Calculated properties

- MgSnCl6 (R-3): PBEsol+D3 calculated band-gap energy 1.91 eV
- ScMnPt2 (P4/mmm), ε_biax = -2.4% in the (001) plane: GGA-PBEsol lattice strain perpendicular to the (001) planes 2.402 %
- Hf4TiSSe9 (P3m1): rVV10 average volume per atom 24.8 Å^3/atom
- LaAuCuGa2 (P4/nmm), ε_biax = +1% in the (001) plane: r²SCAN lattice constant a 4.399 Å, unit-cell edge length c 10.14 Å, density 9.122 g/cm3, mean distance to the closest neighbouring atom 2.653 Å, minimum distance from Cu to its nearest neighbors 2.405 Å, distance from Cu to its farthest first-shell neighbor 2.503 Å
- Hg7S2Te5 (R3m), at 2 GPa: r²SCAN relative change in volume ΔV/V0 -4.099 %
- C3H6MoN2O6 (P21/m), at 4.5 GPa: r2SCAN+rVV10 (remark: doubtful) electron band mass 9.10 m0
- ordered ZnS0.5Te0.5 (R3m): GGA-PBEsol average volume per atom 23.5 Å^3/atom
- 1T-WSe2 (P-3m1): r2SCAN+D3(BJ) ΔEf -0.33 eV/atom; vs lab value: WSe2 (P63/mmc): formation enthalpy -185.3 kJ/mol (298 K)
- C3Cl3BrN2S3 (P21/m): r2SCAN+D3(BJ) average distance from the Cl site to its first coordination shell 1.782 Å
- Zr5SSe9 (P3m1), at 4.5 GPa: PET-OMAD-S+D3(BJ) (machine-learned potential) average volume per atom 20.7 Å^3/atom
- Cu6PbWS8 (F-43m): PBEsol+U average volume per atom 19.8 Å^3/atom
- PdNiSi (P4/nmm): GGA-PBEsol lowest ω_opt(Γ) (< 0 if imaginary) 129.6 1/cm
- MoMnAs (F-43m): r²SCAN calculated band-gap energy 0.00 eV
- WAlO4 (C2/m), ε_biax = +3% in the (100) plane: HSE06 distance from W to its farthest first-shell neighbor 2.053 Å, lattice strain perpendicular to the (100) planes -2.844 %
- CaCrCoC2 (I-4m2), uud state: r²SCAN (remark: doubtful) average volume per atom 12.3 Å^3/atom
- BeHgSnSe4 (I-4): GGA-PBEsol bulk modulus 38 GPa
- C7H10O5 (P1): r2SCAN+rVV10 (remark: doubtful) directionally averaged hole effective mass (harmonic mean) 6.862 m0
- SnPt2MoS8 (P2/m): r2SCAN+rVV10 ⟨dNN⟩ (S site, 3-fold coordination) 2.445 Å
- PbLiSeF (P4/nmm): GGA-PBEsol bulk modulus 53 GPa
- Pt6InSb (P4/mmm), in the unit cell of Ni6InSb: HSE12s calculated band-gap energy 0.00 eV
- NdZnAl (P-62m): GGA-PBEsol degree of spin polarisation around EF 69.61 %, largest local spin magnetic moment μ_spin 3.150 μ_B
- Hg6TeS3Se2, ultrathin sheet: r²SCAN electron band mass 0.24 m0
- TaRh2 (Immm), in the unit cell of TaPd2: PBEsol+SOC density of states within about 0.2 eV of the Fermi energy 1.125 states/eV per atom
- ordered Cd0.75Hg0.25Te (R3m): r²SCAN average volume per atom 35.3 Å^3/atom
- Ba7Al3O2 (Cmmm): r²SCAN density of states within about 0.4 eV of the Fermi energy 0.601 states/eV per atom
- K2NiF4-type Ca2SiO4: r²SCAN directionally averaged hole effective mass (harmonic mean) 1.080 m0
- Hf3Ru4Zn (R-3m): HISS density of states within about 0.2 eV of the Fermi energy 0.393 states/eV per atom
- HfTaGe (I4/mmm): PET-OMat-S (machine-learned potential) elastic stiffness constant C44 68.92 GPa, isotropic Poisson ratio (VRH) 0.300
- Sr2SiGeH12 (R-3m), (0001)-plane biaxial strain: +2.4%, cell clamped out of plane: DD-RSH-CAM calculated band-gap energy 2.49 eV
- SmAuO3 (Pm-3m): GGA-PBEsol net magnetization 1.09 μB per atom
- MgB2S4 (I4/m): HSE06 calculated band-gap energy 3.19 eV
- RhCoInAl (F-43m): vdW-DF3-opt1 (remark: without LO-TO splitting) maximum zone-center phonon frequency (no LO-TO splitting) 262 1/cm